At the r2SCAN level, monoclinic ZrTaC(0 0 1) (space group C2/m, No. 12) shows a vacuum work function of 3.90 eV.
According to r2SCAN, α-B has a cell volume per atom of 7.2 Å^3/atom. In experiments on B (R-3m), the volume is 7.32 Å³/atom (diffraction).
According to HSE06, trigonal La$_2$SF$_4$ (space group P$\bar{3}$m1, No. 164) has a net spin moment of 0.00 Bohr magnetons per atom.
At the r2SCAN level, monoclinic Ti$_8$O$_2$N$_3$ (space group C2/m, No. 12) shows a ΔE$_f$ of -1.80 eV atom⁻¹.
At the r2SCAN level, monoclinic CdGa$_2$Se$_2$S$_2$ (space group C2, No. 5) shows a G-modulus of 22 GPa and a modulus of elasticity in tension of 57 GPa.
According to r2SCAN, trigonal Mn$_4$FeGe$_3$ (space group P$\bar{3}$1m, No. 162) has a net spin moment of 1.88 Bohr magnetons per atom. In the lab, Mn0.8Fe0.2Ge0.6 (alloy, P63/mcm) shows a saturation moment per atom of 1.469 μB (saturation moment per metal atom).
At the r2SCAN+rVV10 level, monoclinic NaGdBr$_4$(1 1 $\bar{1}$) (space group P2/c, No. 13) shows a surface energy γ of 0.25 J/m².
According to r2SCAN, hexagonal BaGaGe (space group P$\bar{6}$m2, No. 187) has a theoretical VBM–CBM gap of 0.00 eV.